Calculations on BiTiF6 [R-3] with r²SCAN yield an average volume per atom of 15.5 Å³/atom. Calculations on Pd6AuAg [P4/mmm] with r²SCAN+SOC yield an average volume per atom of 15.5 Å³/atom. Calculations on Hf2Sn3Se10 [C2/m] with rev-vdW-DF2 yield an average volume per atom of 25.9 Å³/atom. Calculations on Ca5Ga4Pb [P4/mmm] with r²SCAN yield an average volume per atom of 25.4 Å³/atom. Calculations on ordered Ga0.4Al0.6As [Cm] with r²SCAN yield an average volume per atom of 22.8 Å³/atom. With PET-OMat-S (machine-learned potential), we obtain for Mo4SiC2P [P-6m2] an average volume per atom of 12.7 Å³/atom. With HSE, we obtain for AlB4NP4 [R3m] an average volume per atom of 11.8 Å³/atom. With HSE12+SOC, we obtain for CaAuLi3 [I4mm] an average volume per atom of 23.0 Å³/atom. In experiments on unstrained MgGeO3 (R-3), the volume is 9.67 Å³/atom (diffraction). Calculations on MgGeO3 ilmenite (-0.5% uniaxial strain along [1-100]) with optPBE-vdW yield an average volume per atom of 10.0 Å³/atom. With PET-OMat-S (machine-learned potential), we obtain for LaScSi [I4/mmm] an average volume per atom of 25.4 Å³/atom. With GFN1-xTB (tight binding), we obtain for C2Si3 [Imma] (remark: doubtful: it relaxed to a cell whose proportions differ from the given one's by over 8%) an average volume per atom of 13.5 Å³/atom. With GFN1-xTB (tight binding), we obtain for Ti3S5 [C2/c] an average volume per atom of 17.9 Å³/atom. Calculations on Pt2Pd5 [C2/m] (-2% biaxial strain in the (001) plane) with SevenNet-l3i5 (machine-learned potential) yield an average volume per atom of 15.3 Å³/atom. Experiment gives C10H10F6IN2P (C2/m) a volume of 12.43 Å³/atom (170 K, diffraction). With r²SCAN+D4, we obtain for C10H10F6IN2P [C2/m] an average volume per atom of 11.8 Å³/atom. As measured, unstrained Y2O3 (Ia-3) has a volume of 14.87 Å³/atom (diffraction). With GGA-PBEsol, we obtain for Gd2S3-type Y2O3 [Pnma] (+1.6% biaxial strain in the (001) plane) an average volume per atom of 12.7 Å³/atom. With GGA-PBEsol, we obtain for AuBiTe [C2/c] (remark: doubtful: it relaxed to a cell whose proportions differ from the given one's by over 8%) an average volume per atom of 27.1 Å³/atom.